Simulation summary

trigonal In₄N₃As(11-20) slab (P3m1), 9.2 Å thick layer
functional: HSE06
calculated smallest direct gap: 0.413 eV

cubic Zn₃PbS₄ (Pm-3m)
functional: SevenNet-l3i5 (machine-learned potential)
volume: 20 Å³/atom

orthorhombic Sc₂BiSbO₈(010) slab (Cmmm), 10.4 Å thick layer
functional: r²SCAN
ionization energy: 7.6 eV

tetragonal Ga₂SbBi (P-4m2), P atom occupying a Bi lattice site, 1 of 8 replaced
functional: PBEsol
calculated gap between filled and empty levels: 0.000 eV

orthorhombic InTiF₅(010) slab (Imm2), 4.5 Å thick layer
functional: PBEsol
ionization energy: 7.5 eV

CuAu-ordered CuInS2 (P-4m2), Ir substituting for In, 1 in 8
functional: B3LYP
calculated widest gap near the Fermi level: 0.317 eV
calculated gap between filled and empty levels: 0.000 eV
net spin moment of the cell: 2 μB
largest spin moment on one atom: 1.067 μB
measured: undoped CuInS2 (chalcopyrite): band gap = 1.5 eV (direct, rounded value)

monoclinic AgNCO (P2₁/m)
functional: r2SCAN+D3(BJ)
lattice constant a: 3.667 Å
lattice constant b: 5.837 Å
lattice constant c: 5.771 Å
measured: a = 5.474, b = 6.378, c = 3.417 Å (neutron powder diffraction, on the paper's own axes)

monoclinic cobalt(III) chloride (C2/m), two-dimensional (2D) nanosheet, 2L
functional: GLLB-SC
remark: doubtful
hole mass (harmonic mean over directions): 3.347 m_e

cubic Ni₃InN (Pm-3m), Cd atom occupying an In lattice site, 1 of 8 replaced
functional: HSE06
density of states within about 0.4 eV of the Fermi level: 0.239 states/eV per atom

trigonal CoAuIn(11-20) slab (P3m1), 8.9 Å thick layer
functional: vdW-DF-cx
remark: doubtful: it includes the strain energy of another functional's geometry
surface energy: 1.1 J/m2

triclinic SrYO (P-1)
functional: HSE12s
density of states within about 0.4 eV of the Fermi level: 0.604 states/eV per atom

HfW3N2 (P4mm), neutral W vacancy (site 3 of 3), 24-atom cell, from the pure elements
functional: PBEsol
defect formation energy: 0.5 eV

orthorhombic TaMoO₄(100) slab (Cmmm), 13.9 Å thick layer
functional: r²SCAN
surface energy: 0.9 J/m2

La4RhPd (P4/mcc), (101) surface, 4.7 Å film
functional: r²SCAN
work function: 2.7 eV

tetragonal PdAsO₄(110) slab (I4₁md), 9.2 Å thick layer
functional: r²SCAN
mean distance to the nearest neighbour: 1.810 Å
distance between the film's outermost nuclei: 8.868 Å
shortest distance between two atoms: 1.713 Å

Fe4ZnGa (C2/m), (100) surface, 14.0 Å film
functional: r²SCAN
density of states within about 0.2 eV of the Fermi level: 0.379 states/eV per atom
spin polarisation near the Fermi level: -28.57 %
largest spin moment on one atom: 2.986 μB

SrZn₂, slab cut parallel to the (10-11) plane, thickness ~14 Å, Eu replacing the outermost Sr atoms
functional: HSE06
net moment: 1.1 μB/atom

In2GaP2As (Cm), (010) surface, 10.2 Å film
functional: PBEsol+D3(BJ)
remark: doubtful: it includes the strain energy of another functional's geometry
surface energy: 0.9 J/m2

tetragonal BaCu₂AgIn (I4mm)
functional: PBEsol
density of states within about 0.4 eV of the Fermi level: 0.470 states/eV per atom

orthorhombic ScIrGa₂(110) slab (Cmcm), 3.8 Å thick layer
functional: rev-vdW-DF2
work function: 4.0 eV

hexagonal cesium hydride (P6₃/mmc), neutral Cs-site vacancy, Cs-rich limit, 36-atom supercell
functional: PBEsol+D3(BJ)
defect formation energy: 2.8 eV

trigonal Ba₃ScFe₂O₉ (P-3m1), neutral Sc antisite on the Ba site (site 2 of 2), 30-site supercell
functional: OFR2
density of states within about 0.4 eV of the Fermi level: 0.190 states/eV per atom
spin polarisation near the Fermi level: -3.96 %
net spin moment of the cell: 14.98 μB
largest spin moment on one atom: 3.789 μB

tetragonal RhNi₄(110) slab (I4/mmm), 7.2 Å thick layer
functional: HSE12s
calculated band gap: 0.0 eV

monoclinic tellurium dioxide (C2/c)
functional: HSE06
calculated widest gap near the Fermi level: 3.756 eV
calculated gap between filled and empty levels: 3.756 eV
measured: TeO2 (P41212): band gap = 3.58 eV (powder, 295 K, diffuse reflectance)